Relaxed structures from a DFT study of interstitial Cr in MgF2 (P42/mnm)

They can include metastable forms and reference structures, such as a clean host or a free molecule. Learned potentials proposed many of the starting structures, and made any amorphous part.

A periodic cell (CrF52Mg26, charge +5, net moment 3 μB), relaxed in DD-RSH-CAM with forces of up to 0.41 eV/Å left:
79
Lattice="9.2388 0 -3.0447 0 4.6194 -9.1341 4.6194 9.2388 0" pbc="T T T"
F 10.453 13.111 -10.772
F 10.214 8.415 -10.654
Mg 11.447 11.3 -10.721
Mg 6.916 7.216 -10.58
F 8.326 10.012 -10.639
F 7.958 5.371 -10.465
Mg 9.408 4.694 -9.204
F 10.656 6.142 -9.209
F 3.255 7.795 -9.159
Mg 4.605 9.243 -9.184
F 12.426 12.394 -9.187
Cr 2.293 4.596 -9.124
F 1.39 6.115 -9.141
F 5.966 6.335 -9.089
F 7.923 7.85 -9.07
Mg 9.311 9.189 -9.077
F 6.015 10.639 -9.11
F 10.628 10.639 -9.108
F 7.84 12.318 -9.131
Mg 6.545 4.596 -9.046
F 3.334 5.334 -7.868
F 1.271 3.885 -7.812
F 8.104 5.371 -7.814
F 3.598 10.032 -7.688
F 5.703 3.751 -7.59
F 5.557 8.495 -7.568
F 12.969 10.059 -7.58
Mg 6.934 7.134 -7.544
Mg 2.379 7.183 -7.536
F 10.263 8.363 -7.542
F 8.383 10.002 -7.544
Mg 6.989 11.234 -7.523
Mg 11.532 11.386 -7.54
F 3.242 3.119 -6.16
Mg 9.243 4.55 -6.172
F 10.577 6.046 -6.151
Mg 4.501 9.372 -6.187
F 7.908 3.102 -6.138
Mg 4.632 4.561 -6.129
F 5.972 6.099 -6.127
F 3.357 7.831 -6.025
F 7.923 7.758 -5.976
Mg 9.32 9.201 -6.005
F 5.959 10.625 -6.023
F 10.627 10.657 -5.998
F 0.948 3.76 -4.663
F 3.658 5.49 -4.666
Mg 2.323 2.313 -4.582
Mg 6.892 2.499 -4.59
F 10.157 3.738 -4.614
F 5.531 3.798 -4.596
F 8.32 5.305 -4.622
Mg 7.091 6.659 -4.606
Mg 11.522 6.76 -4.611
Mg 2.351 6.94 -4.541
F 5.646 8.336 -4.458
F 8.259 10.035 -4.507
F 8.099 0.926 -4.412
F 10.362 8.475 -4.327
F 5.932 6.072 -3.152
F 3.273 3.152 -3.107
Mg 9.245 4.541 -3.06
Mg 4.551 4.652 -3.126
F 10.509 5.999 -3.108
F 1.352 1.403 -2.999
F 7.843 3.179 -3.02
F 12.454 7.559 -3.047
F 7.835 7.673 -3.014
F 3.344 7.827 -2.962
Mg 9.033 9.18 -2.971
Mg 11.859 9.283 -3.003
F 5.958 1.455 -2.935
Mg 4.415 9.471 -2.825
Mg 2.316 2.527 -1.604
F 5.561 3.894 -1.586
F 3.635 5.414 -1.579
Mg 6.899 6.602 -1.6
F 3.323 0.683 -1.327
F 5.891 8.486 -1.262

A periodic cell (CrF52Mg26, charge +6, net moment 4 μB), relaxed in HSE06 with forces of up to 0.15 eV/Å left:
79
Lattice="9.2388 0 -3.0447 0 4.6194 -9.1341 4.6194 9.2388 0" pbc="T T T"
F 10.479 13.085 -10.774
F 8.213 9.979 -10.681
Mg 11.524 11.262 -10.694
Mg 6.948 7.191 -10.606
F 10.259 8.475 -10.62
F 7.993 5.369 -10.525
Mg 9.397 4.592 -9.308
F 10.569 6.132 -9.26
F 3.259 7.812 -9.172
Mg 9.239 9.313 -9.184
F 12.472 12.389 -9.211
Cr 2.306 4.611 -9.126
Mg 6.532 4.6 -9.09
F 1.352 6.167 -9.124
F 5.971 6.366 -9.076
F 8.081 7.795 -9.111
Mg 4.617 9.227 -9.127
F 5.973 10.642 -9.082
F 10.558 10.685 -9.108
F 7.877 12.289 -9.132
F 8.109 5.369 -7.858
F 1.253 3.861 -7.839
F 3.353 5.315 -7.829
F 5.694 3.763 -7.616
Mg 2.394 7.173 -7.561
Mg 7.095 7.152 -7.579
F 3.612 9.916 -7.575
F 12.874 10.079 -7.609
Mg 11.515 11.393 -7.555
F 5.661 8.433 -7.524
F 8.44 9.905 -7.537
Mg 6.986 11.178 -7.526
F 10.689 8.401 -7.175
Mg 9.169 4.55 -6.31
F 3.279 3.009 -6.17
F 7.929 3.087 -6.174
F 10.474 6.017 -6.193
Mg 4.63 4.363 -6.114
F 12.29 7.854 -6.148
F 6.187 5.978 -6.015
F 3.386 7.668 -6.019
F 7.997 7.817 -5.972
Mg 4.615 9.216 -6.028
F 5.923 10.675 -6.033
F 10.543 10.747 -5.991
Mg 9.303 9.285 -5.855
F 7.779 5.433 -4.992
F 1.002 3.8 -4.712
F 3.697 5.349 -4.701
Mg 2.353 6.663 -4.657
Mg 2.307 2.298 -4.56
Mg 6.958 2.441 -4.61
F 5.598 3.754 -4.555
F 10.032 3.93 -4.629
Mg 11.378 6.682 -4.586
Mg 6.879 7.171 -4.462
F 12.778 10.071 -4.549
F 5.536 8.486 -4.419
F 8.231 10.035 -4.409
F 10.363 8.465 -4.307
F 7.913 3.149 -3.058
F 3.31 3.159 -3.087
Mg 4.618 4.618 -3.092
F 10.391 6.04 -3.055
F 5.846 6.166 -3.101
F 12.501 7.468 -3.089
Mg 11.94 9.235 -3.075
F 6 1.445 -2.954
F 1.336 1.586 -2.95
Mg 9.232 4.522 -2.982
Mg 4.604 9.471 -3.006
F 7.903 7.703 -2.904
Mg 9.075 9.242 -2.858
Mg 2.247 2.656 -1.593
F 3.571 5.4 -1.597
Mg 6.838 6.659 -1.56
F 5.62 3.917 -1.545
F 3.361 0.733 -1.281
F 5.882 8.519 -1.289

A periodic cell (CrF52Mg26, charge -2, net moment 4 μB), relaxed in HSE06:
79
Lattice="9.2388 0 -3.0447 0 4.6194 -9.1341 4.6194 9.2388 0" pbc="T T T"
F 10.46 13.031 -10.952
F 7.95 9.892 -10.858
F 8.373 5.533 -10.732
Mg 6.977 6.961 -10.681
Mg 11.605 11.45 -10.698
F 10.036 8.537 -10.628
F 9.044 11.502 -9.62
F 6.261 5.944 -9.161
Mg 4.647 9.228 -9.181
Mg 9.101 9.543 -9.152
Mg 5.388 4.043 -9.078
Mg 9.097 4.701 -9.103
F 10.471 6.137 -9.113
F 1.287 6.288 -9.116
F 7.82 7.914 -9.108
F 3.132 7.971 -9.121
F 11.013 10.41 -9.051
F 6.085 10.493 -9.093
Mg 4.751 13.627 -9.124
F 7.489 3.38 -9.035
Cr 2.932 4.788 -8.922
Mg 6.908 6.958 -7.605
Mg 11.457 6.984 -7.623
F 5.465 8.265 -7.621
F 10.019 8.362 -7.613
F 3.779 10.136 -7.643
F 13.128 10.215 -7.596
Mg 6.831 11.695 -7.608
F 8.297 5.566 -7.538
Mg 2.155 7.219 -7.524
F 8.283 10.226 -7.481
Mg 11.654 11.389 -7.491
F 5.054 12.636 -7.302
F 5.718 3.494 -7.221
F 3.558 5.982 -7.248
Mg 4.529 4.666 -6.161
Mg 9.207 4.632 -6.088
F 6.008 6.024 -6.083
F 10.592 6.037 -6.101
F 7.774 7.861 -6.06
F 12.329 7.909 -6.134
Mg 4.646 9.231 -6.103
Mg 9.186 9.235 -6.067
F 6.057 10.572 -6.057
F 7.948 3.118 -6.009
F 3.125 3.288 -5.97
F 3.082 8.055 -5.984
F 10.738 10.475 -6.017
Mg 2.246 2.312 -4.559
F 0.796 3.716 -4.575
F 5.503 3.701 -4.568
F 10.131 3.824 -4.574
F 8.283 5.546 -4.612
F 3.656 5.601 -4.562
Mg 11.521 6.941 -4.592
F 5.501 8.317 -4.581
F 10.088 8.308 -4.565
F 8.315 10.184 -4.553
Mg 6.926 2.265 -4.548
Mg 6.879 6.927 -4.533
F 12.974 10.075 -4.513
F 6.003 1.448 -3.059
F 7.876 3.152 -3.112
F 3.106 3.355 -3.106
Mg 4.609 4.651 -3.093
Mg 9.132 4.657 -3.079
F 5.962 6.017 -3.11
F 10.598 6.001 -3.063
F 12.514 7.704 -3.109
F 7.851 7.843 -3.059
F 1.348 1.45 -3.015
Mg 4.596 9.226 -3.04
Mg 9.21 9.293 -3.014
F 3.652 1.165 -1.721
F 5.333 8.104 -1.733
Mg 2.266 2.472 -1.559
F 5.473 3.655 -1.563
F 3.675 5.513 -1.555
Mg 7.034 7.043 -1.37

A periodic cell (CrF52Mg26, net moment 4 μB), relaxed in HSE06 with forces of up to 0.11 eV/Å left:
79
Lattice="9.2388 0 -3.0447 0 4.6194 -9.1341 4.6194 9.2388 0" pbc="T T T"
F 9.68 6.078 -11.98
F 8.386 10.105 -10.655
Mg 6.867 7.045 -10.551
F 10.199 8.319 -10.635
Mg 11.534 11.493 -10.622
F 10.158 12.939 -10.626
F 7.999 5.447 -10.335
F 7.767 12.516 -9.153
Mg 9.257 4.588 -9.09
Cr 1.724 4.716 -9.143
Mg 4.623 4.823 -9.137
F 10.655 6.008 -9.147
F 7.863 7.88 -9.092
F 3.23 8.003 -9.122
Mg 9.299 9.201 -9.124
Mg 4.659 9.291 -9.098
F 6.108 10.611 -9.119
F 10.654 10.603 -9.121
F 12.47 12.405 -9.118
F 5.983 6.18 -9.03
F 5.52 3.722 -7.677
F 8.39 5.546 -7.573
Mg 2.418 6.944 -7.633
F 10.175 8.311 -7.589
F 5.585 8.37 -7.574
F 8.375 10.136 -7.623
F 12.981 10.148 -7.612
F 3.769 10.189 -7.583
Mg 11.558 11.55 -7.636
Mg 6.984 6.943 -7.548
Mg 6.945 11.443 -7.525
F 3.936 5.682 -7.417
F 5.52 12.79 -7.447
F 3.275 3.192 -6.089
F 7.817 3.29 -6.137
Mg 4.699 4.59 -6.066
Mg 9.295 4.591 -6.083
F 10.689 5.969 -6.108
F 3.21 7.893 -6.071
Mg 4.641 9.233 -6.068
Mg 9.287 9.25 -6.097
F 10.595 10.717 -6.127
F 6.157 5.951 -6.041
F 7.901 7.851 -6.049
F 6.104 10.553 -6.011
F 12.809 10.149 -4.844
Mg 6.928 2.418 -4.662
F 10.179 3.636 -4.576
F 3.754 5.544 -4.58
Mg 2.334 6.912 -4.595
Mg 7.001 6.902 -4.562
Mg 11.558 6.86 -4.603
F 5.563 8.265 -4.593
F 10.214 8.307 -4.59
F 8.431 10.156 -4.555
Mg 2.363 2.301 -4.541
F 0.932 3.669 -4.549
F 5.504 3.675 -4.522
F 8.415 5.501 -4.543
F 6.342 1.221 -3.124
F 1.492 1.342 -3.062
F 3.21 3.301 -3.071
F 6.105 5.922 -3.104
F 3.226 7.801 -3.069
Mg 4.682 9.187 -3.086
Mg 9.3 9.17 -3.08
Mg 8.14 0.368 -3.029
F 7.785 3.222 -3.027
Mg 9.304 4.534 -3.044
Mg 4.603 4.663 -3.047
F 10.66 5.979 -3.046
F 7.895 7.805 -3.029
F 12.384 7.79 -3.041
F 4.186 1.199 -1.756
F 5.513 8.117 -1.683
Mg 6.952 6.793 -1.584
Mg 2.494 2.287 -1.518
F 5.525 3.772 -1.527
F 3.777 5.58 -1.512

A periodic cell (CrF52Mg26, charge -1, net moment 5 μB), relaxed in HSE06:
79
Lattice="9.2388 0 -3.0447 0 4.6194 -9.1341 4.6194 9.2388 0" pbc="T T T"
F 9.92 6.099 -11.642
F 8.35 10.05 -10.678
Mg 6.619 6.919 -10.595
F 10.211 8.383 -10.586
Mg 11.488 11.522 -10.615
F 10.153 12.999 -10.605
F 7.934 5.445 -10.302
Cr 1.917 4.764 -9.695
Mg 9.235 4.606 -9.109
Mg 4.556 4.672 -9.053
F 10.617 6.018 -9.064
F 7.789 7.825 -9.133
F 3.227 7.989 -9.067
Mg 9.206 9.199 -9.106
Mg 4.623 9.342 -9.074
F 10.593 10.628 -9.1
F 6.03 10.669 -9.106
F 12.462 12.39 -9.107
F 7.989 12.194 -9.029
F 5.887 6.098 -8.941
F 5.552 3.708 -7.572
Mg 2.277 6.886 -7.628
Mg 6.963 6.93 -7.572
F 10.14 8.314 -7.589
F 5.562 8.378 -7.583
F 8.294 10.062 -7.553
F 12.938 10.107 -7.629
F 3.713 10.197 -7.563
Mg 6.909 11.508 -7.558
Mg 11.547 11.527 -7.621
F 0.895 3.674 -7.544
F 8.361 5.522 -7.549
F 3.717 5.543 -7.385
F 3.261 3.187 -6.077
F 7.845 3.239 -6.128
Mg 9.317 4.561 -6.079
F 6.097 5.966 -6.053
F 10.674 5.989 -6.093
F 7.875 7.819 -6.064
F 3.201 7.854 -6.091
Mg 4.612 9.216 -6.086
Mg 9.264 9.225 -6.06
F 6.029 10.6 -6.062
F 10.649 10.641 -6.095
Mg 4.67 4.591 -6.033
F 13.071 10.223 -4.761
Mg 2.328 2.316 -4.593
Mg 6.984 2.349 -4.639
F 10.222 3.637 -4.559
F 0.907 3.682 -4.589
F 8.389 5.436 -4.556
F 3.786 5.599 -4.556
Mg 2.321 6.936 -4.577
Mg 7.004 6.877 -4.576
Mg 11.517 6.91 -4.569
F 5.545 8.251 -4.617
F 10.113 8.276 -4.553
F 8.395 10.175 -4.559
F 5.534 3.654 -4.51
F 6.548 1.021 -3.259
F 3.151 3.433 -3.172
F 6.067 10.605 -3.196
F 6.119 5.94 -3.108
F 7.923 7.745 -3.084
Mg 4.689 9.194 -3.114
F 7.783 3.146 -2.999
Mg 9.292 4.492 -3.032
Mg 4.637 4.701 -3.037
F 10.631 5.99 -3.03
F 12.392 7.814 -3.022
F 3.166 7.868 -3.049
Mg 9.216 9.261 -2.986
Mg 8.412 0.363 -2.94
F 4.699 1.777 -2.076
F 5.428 8.027 -1.721
Mg 2.776 2.366 -1.593
Mg 7.002 6.805 -1.552
F 5.588 3.949 -1.469
F 3.704 5.573 -1.514

A periodic cell (CrF52Mg26, net moment 4 μB), relaxed in DD-RSH-CAM with forces of up to 0.11 eV/Å left:
79
Lattice="9.2388 0 -3.0447 0 4.6194 -9.1341 4.6194 9.2388 0" pbc="T T T"
F 9.665 5.936 -11.915
F 8.384 10.08 -10.662
F 10.196 8.312 -10.646
Mg 11.512 11.499 -10.62
F 10.128 12.95 -10.622
Mg 6.847 7.056 -10.542
F 7.955 5.447 -10.325
Cr 1.756 4.646 -9.124
Mg 9.248 4.602 -9.097
Mg 4.625 4.878 -9.135
F 10.67 6.02 -9.149
F 7.853 7.881 -9.093
F 3.24 8.018 -9.113
Mg 9.299 9.194 -9.13
Mg 4.646 9.303 -9.094
F 6.087 10.601 -9.116
F 10.65 10.609 -9.122
F 7.731 12.437 -9.14
F 12.46 12.404 -9.128
F 5.981 6.207 -9.014
F 5.516 3.743 -7.671
F 8.392 5.543 -7.575
Mg 2.444 6.967 -7.62
F 10.17 8.313 -7.597
F 5.569 8.387 -7.566
F 8.381 10.11 -7.619
F 12.985 10.145 -7.611
F 3.762 10.199 -7.579
Mg 11.552 11.558 -7.643
Mg 6.986 6.956 -7.543
Mg 6.956 11.41 -7.523
F 3.944 5.693 -7.376
F 5.56 12.806 -7.447
F 3.275 3.17 -6.085
F 7.822 3.274 -6.144
Mg 4.703 4.593 -6.06
Mg 9.299 4.591 -6.087
F 10.687 5.982 -6.108
F 7.896 7.845 -6.052
F 3.211 7.896 -6.059
Mg 4.637 9.241 -6.062
Mg 9.293 9.242 -6.099
F 10.616 10.71 -6.135
F 6.161 5.975 -6.04
F 6.096 10.568 -6.017
F 12.827 10.149 -4.827
Mg 6.933 2.417 -4.678
F 0.929 3.69 -4.563
F 10.18 3.653 -4.578
F 3.761 5.535 -4.57
Mg 2.337 6.911 -4.59
Mg 6.999 6.903 -4.565
Mg 11.551 6.86 -4.604
F 5.557 8.28 -4.588
F 10.195 8.304 -4.592
F 8.431 10.136 -4.57
Mg 2.359 2.305 -4.546
F 5.521 3.692 -4.532
F 8.412 5.485 -4.548
F 6.355 1.236 -3.15
F 1.499 1.357 -3.083
F 3.22 3.3 -3.086
Mg 9.309 4.532 -3.054
F 6.104 5.929 -3.103
F 3.218 7.8 -3.062
Mg 4.685 9.195 -3.083
Mg 9.284 9.158 -3.087
Mg 8.087 0.39 -3.02
F 7.803 3.188 -3.027
Mg 4.607 4.665 -3.047
F 10.662 5.983 -3.043
F 7.893 7.778 -3.037
F 12.329 7.819 -3.038
F 4.256 1.242 -1.808
F 5.55 8.129 -1.696
Mg 6.954 6.77 -1.585
Mg 2.552 2.287 -1.535
F 5.519 3.788 -1.524
F 3.775 5.586 -1.516

A periodic cell (CrF52Mg26, charge -1, net moment 5 μB), relaxed in DD-RSH-CAM with forces of up to 0.12 eV/Å left:
79
Lattice="9.2388 0 -3.0447 0 4.6194 -9.1341 4.6194 9.2388 0" pbc="T T T"
F 9.886 6.092 -11.606
F 8.354 10.05 -10.679
Mg 6.594 6.912 -10.587
F 10.194 8.392 -10.592
Mg 11.492 11.531 -10.615
F 10.137 12.989 -10.607
F 7.919 5.441 -10.292
Cr 1.904 4.732 -9.614
Mg 9.239 4.61 -9.107
F 10.626 6.031 -9.054
F 7.764 7.832 -9.124
F 3.219 7.989 -9.071
Mg 9.206 9.197 -9.109
Mg 4.607 9.332 -9.077
F 10.599 10.637 -9.104
F 6.021 10.654 -9.116
F 12.445 12.397 -9.105
Mg 4.56 4.677 -9.039
F 7.945 12.181 -9.03
F 5.899 6.091 -8.932
F 5.536 3.714 -7.569
F 8.36 5.514 -7.553
Mg 2.261 6.892 -7.62
Mg 6.955 6.933 -7.566
F 10.139 8.32 -7.595
F 5.54 8.382 -7.58
F 8.312 10.055 -7.557
F 12.948 10.109 -7.633
F 3.715 10.202 -7.569
Mg 6.915 11.48 -7.557
Mg 11.546 11.531 -7.621
F 0.925 3.667 -7.507
F 3.733 5.549 -7.362
F 3.258 3.166 -6.074
F 7.854 3.226 -6.131
Mg 9.313 4.578 -6.075
F 10.671 6.009 -6.089
F 7.873 7.81 -6.066
F 3.187 7.854 -6.085
Mg 4.606 9.219 -6.087
Mg 9.266 9.219 -6.069
F 6.037 10.6 -6.067
F 10.663 10.645 -6.102
Mg 4.664 4.593 -6.025
F 6.093 5.984 -6.048
F 13.071 10.195 -4.763
Mg 2.325 2.316 -4.595
Mg 6.992 2.355 -4.649
F 0.909 3.706 -4.58
F 10.209 3.675 -4.565
F 8.39 5.447 -4.56
Mg 2.326 6.935 -4.569
Mg 6.998 6.886 -4.574
Mg 11.53 6.917 -4.574
F 5.543 8.269 -4.629
F 10.134 8.295 -4.569
F 8.403 10.148 -4.567
F 5.541 3.67 -4.526
F 3.779 5.569 -4.544
F 6.566 1.058 -3.264
F 1.455 1.384 -3.205
F 3.185 3.387 -3.164
F 6.125 5.925 -3.112
F 7.927 7.736 -3.087
F 3.177 7.852 -3.058
Mg 4.704 9.199 -3.123
F 7.779 3.163 -3.014
Mg 9.294 4.508 -3.044
Mg 4.636 4.688 -3.035
F 10.648 6.009 -3.028
F 12.365 7.857 -3.019
Mg 9.259 9.244 -3.012
Mg 8.373 0.415 -2.933
F 4.709 1.706 -2.074
F 5.502 8.041 -1.792
Mg 2.781 2.339 -1.597
Mg 7.001 6.79 -1.57
F 5.548 3.92 -1.466
F 3.718 5.587 -1.513
